Simulation summary

Within r2SCAN+D3(BJ), montroydite (mercury oxide) (ε_biax = -1.6% in the (010) plane) is found to have an electron effective mass m* of 0.92 m_e. Within HSE06, ZrW3O8 (space group Cm, No. 8) is found to have a calculated bandgap of 0.00 eV. As4Te3 (space group R-3m) was studied in rev-vdW-DF2, where its near-Fermi-level density of states (DOS, window half-width ≈ 0.4 eV) equals 0.211 states/eV per atom. Within LAK, ordered Ge1.5Si0.5C (space group Imm2, No. 44) is found to have a calculated bandgap of 0.00 eV. Within rev-vdW-DF2, ZnCN2 (space group R-3m) (+2% uniaxial strain along [1-100]) is found to have a volume per atom of 10.8 Å³ per atom. In experiments on unstrained ZnCN2 (I-42d), the volume is 13.16 Å³/atom (293 K, diffraction). MgZn2SeTe2 (space group P3m1) was studied in PET-OMat-S (machine-learned potential), where its volume per atom equals 29.0 Å³ per atom. Hf3S2Se2Te2 (space group P3m1, No. 156) (shear strain of +5.4% between the [1-100] and [0001] directions) was studied in LDA, where its calculated bandgap equals 0.00 eV. Within vdW-DF-C09, C15H15N3O2 (space group P-1) (at 3 GPa) is found to have an orientationally averaged effective hole mass (harmonic average) of 2.230 m_e.